Computed values

KB3S5 in P1 by HSE06 hybrid DFT → calculated minimum direct band gap 3.599 eV
HfSi3C4 in Amm2, keeping the TiSi3C4 lattice by PET-OMAD-S (machine-learned potential) → min. optical phonon freq. at Γ (imag. as negative) 111.3 cm^-1
CaMoO4 in P4/nbm by PET-OMAD-S (machine-learned potential) → V/N 12.6 Å³ per atom; vs measured: CaMoO4 (I41/a): volume 12.99 Å³/atom (298 K, diffraction)
Fe3GaAl2 in P4/mmm, under biaxial strain of -2.4% in the (001) plane by AM05 → V/N 11.3 Å³ per atom
Ta3Se in Pm-3n by HSE06 hybrid DFT → V/N 17.1 Å³ per atom
BaBi2S4 in R-3m by HSE06 hybrid DFT → calculated band gap 1.67 eV
LiLuTe2 in P3m1 by DFT (PBEsol) → average electron effective mass 0.50 m_e
Sr3Ga2As4 in C2/c by HSE06 hybrid DFT → average distance between Sr and its 4 nearest neighbours 3.150 Å
ZnAlAsS in R3m, under biaxial strain of -1.2% in the (0001) plane by PBEsol+D3(BJ) → calculated band gap 1.22 eV
Ti2MnFeRu4 in I4/mmm by r²SCAN+rVV10 → V/N 13.7 Å³ per atom
Ag2ScAlO4 in P-3m1, superlattice with a 1 + 1 repeat by r2SCAN meta-GGA (remark: doubtful) → harmonic mean of the directional hole effective masses 0.802 m_e
LiIn2SbTe2 in I-4m2 by HSE06 hybrid DFT → V/N 33.8 Å³ per atom
IrNiCu in I4mm, under an applied pressure of 2.5 GPa by PET-OMat-S (machine-learned potential) → min. optical phonon freq. at Γ (imag. as negative) 137.8 cm^-1
KLiWO4 in I-4 by DFT-LDA (remark: doubtful: it includes the strain energy of another functional's geometry) → E_f -2.47 eV/atom
BeZn3Te4 in P-4m2, under biaxial strain of -2.4% in the (100) plane by r2SCAN meta-GGA → min. optical phonon freq. at Γ (imag. as negative) 49.91 cm^-1, mean high-frequency relative permittivity 7.612, mean long-wavelength refractive index 2.759
BiTlF6 in R-3, under biaxial strain of +1.2% in the (10-10) plane by DFT-LDA → calculated minimum direct band gap 2.834 eV